compound  symmetry  system  method  result  experiment
spinel CdCr2Se4  Fd-3m, cubic  neutral vacancy on the Cd sublattice (V_{Cd}), 28-atom simulation cell  HSE06 hybrid DFT  theoretical maximum gap around the Fermi energy 0.897 eV; theoretical highest occupied to lowest unoccupied eigenvalue gap 0.000 eV; total magnetization of the cell 22 μ_B; largest local magnetic moment (spin contribution) 3.210 μ_B  undoped CdCr2Se4 (Fd-3m): band gap 1.3 eV (300 K)
wulfenite (PbMoO4)  I41/a  -  HSE03  theoretical maximum gap around the Fermi energy 3.568 eV; theoretical highest occupied to lowest unoccupied eigenvalue gap 3.568 eV  -